At the HSE06@PBE level, K2NaCl3 (#139) shows a calculated smallest direct gap of 6.114 eV.
According to HSE03, the (10-10) face of ordered Cd0.5Mg0.5O (#166) (t_film = 5.4 Å) has a calculated smallest direct gap of 1.342 eV.
Measurements on bulk MgO (Fm-3m) find a band gap of 7.8 eV. At the HSE06+D3(BJ) level, the (11-20) face of wurtzite MgO (t_film = 8.3 Å) shows a calculated smallest direct gap of 4.575 eV.
In the lab, HfO2 (phase not stated) shows a smallest direct gap of 5.9 eV. At the HSE06@PBE level, anatase HfO2 shows a calculated smallest direct gap of 6.452 eV.